Simulation summary

HAsO3 [P21/c] | HSE06 hybrid DFT | volume 13 Å³ per atom
rock-salt SnSe [Fm-3m], (100) surface | r²SCAN+rVV10 | ionization potential 4.0 eV [experiment: SnSe (orthorhombic (GeS-type, Pnma)): ionisation energy = 4.92 eV ((100) face, XPS secondary cut-off)]
stannite Cu2ZnSiTe4 [I-42m] | HSE06 hybrid DFT | birefringence at 248 nm on HSE06's bands 0.069 | refractive index at 248 nm on HSE06's bands 2.80
AlB2-type MnB2 [P6/mmm] | r²SCAN, for the best-conducting or the mean polarisation (remark: above a zero of ε1 at 0.37 eV that is too damped to count) | energy of the lowest plasmon for the best-conducting or the mean polarisation 23.99 eV
Ti3P [P42/n] | r2SCAN meta-GGA | shear modulus 87 GPa | Young's modulus 220 GPa
chalcopyrite MgSnAs2 [I-42d], carriers: electrons | HSE06 with spin-orbit coupling where it matters, over all directions | mean electron mass 0.10 electron masses
Lu3Os [Pnma] | r2SCAN meta-GGA | volume 24 Å³ per atom
Sr2Ca2Bi2O [I4/mmm] | G0W0@r²SCAN, with spin-orbit coupling where it matters, averaged at 300 K, over all directions | mean hole mass by G0W0 0.263 mₑ
HfSBr [R3m], wavelength: 633, thickness: 10 | r²SCAN, for the best-conducting or the mean polarisation | energy of the lowest plasmon for the best-conducting or the mean polarisation 1.15 eV | photon energy at which transitions between bands give an ε2 of 1 for the best-conducting or the mean polarisation 2.31 eV
Fe5B2 [Cmmm] | r2SCAN meta-GGA | shear modulus 123 GPa | Young's modulus 309 GPa
Sc4CoZn3 [P4/mmm] | r2SCAN meta-GGA | net moment 0.0 μB per atom
V2B [I4/mcm] | r²SCAN, intrinsic part, bands filled at 300 K (remark: two meshes differ by 31) | spin Hall conductivity in r2SCAN with the spin along its own flow 37 ħ/e S/cm
Zr5Sn3 [P63/mcm], wavelength: 1550, thickness: 10 | PBEsol, for the best-conducting or the mean polarisation (remark: above a zero of ε1 at 0.96 eV that is too damped to count) | energy of the lowest plasmon for the best-conducting or the mean polarisation 15.68 eV
Ag2In2GeS6 [Cc] | DD-r²SCANH with spin-orbit coupling | calculated band gap 2.4 eV [experiment: optical gap = 1.96 eV (single crystal, 300 K)]
Ag2BeSiS4 [I-4] | r2SCAN meta-GGA | lattice thermal conductivity along a at 300 K by the Boltzmann equation in r2SCAN 1.52 W/(m K) | lattice thermal conductivity along b at 300 K by the Boltzmann equation in r2SCAN 1.52 W/(m K) | lattice thermal conductivity along c at 300 K by the Boltzmann equation in r2SCAN 1.20 W/(m K) | free path beyond which half of the heat is carried at 300 K by the Boltzmann equation in r2SCAN 8.9 nm | mean lattice thermal conductivity with one isotope of each element at 300 K by the Boltzmann equation in r2SCAN 1.42 W/(m K) | share of the heat-carrying phonons' scattering that is by four-phonon collisions at 300 K by the Boltzmann equation in r2SCAN 29.2 %
GeSiTe3 [R3], temperature: 300 | Boltzmann equation in r²SCAN+rVV10 | mean lattice thermal conductivity at 300 K by the Boltzmann equation in r2SCAN 0.81 W/(m K) | lattice thermal conductivity in its worst direction at 300 K by the Boltzmann equation in r2SCAN 0.45 W/(m K) | ratio of the lattice thermal conductivity in r2SCAN with dispersion forces at 300 K in the best direction to that in the worst 2.19 | mean width of the phonons, as a share of their frequency, in r2SCAN with dispersion forces at 300 K 2.1 % | share of the lattice thermal conductivity that is tunnelling between modes at 300 K by the Boltzmann equation in r2SCAN 10.00 %
ZnBe3Te4 [I-42m] | HSE06 hybrid DFT | calculated band gap 2.8 eV
Ag2BeSiTe4 [I-4] | r2SCAN meta-GGA | shear modulus 20 GPa | Young's modulus 53 GPa
Ca2CdN2 [I4/mmm] | r2SCAN meta-GGA | shear modulus 47 GPa | Young's modulus 119 GPa
ScHfGe4 [Amm2] | phonons alone in PBEsol, at 300 K, with spin-orbit coupling | phonon-limited resistivity at 300 K, with spin-orbit coupling 17.02 μΩ cm | mean free path of electrons at 300 K, with spin-orbit coupling 11.7 nm
beta-AgVO3 [Cm] | HSE06 hybrid DFT | calculated band gap 2.7 eV
orthorhombic YAlO3 | HSE06, with r²SCAN's spin-orbit correction | calculated band gap in the photodiode 7.35 eV
Ga2S3 [Imm2] | HSE06 hybrid DFT | calculated least direct gap 2.69 eV | calculated band gap with spin-orbit coupling 2.56 eV | density 3.51 g/cm³ | energy above competing phases -23 meV/atom [experiment: Ga2S3 (Cc): band gap = 3.2 eV; Ga2S3 (monoclinic, Cc): band gap = 3.05 eV (single crystal, 300 K, thermoreflectance); Ga2S3 (α): density = 3.65 g/cm³]
Sc2ZrN3 [Immm] | r2SCAN meta-GGA | spin polarisation of the current, negative for the minority spin 0.00 % | lowest plasma frequency of any direction 5.21 eV | highest plasma frequency of any direction 5.73 eV | resistivity times mean free path 14.1 10⁻¹⁶ Ω m² | resistivity times mean free path, along the best axis 13.2 10⁻¹⁶ Ω m² | resistivity times mean free path, along the worst axis 15.4 10⁻¹⁶ Ω m²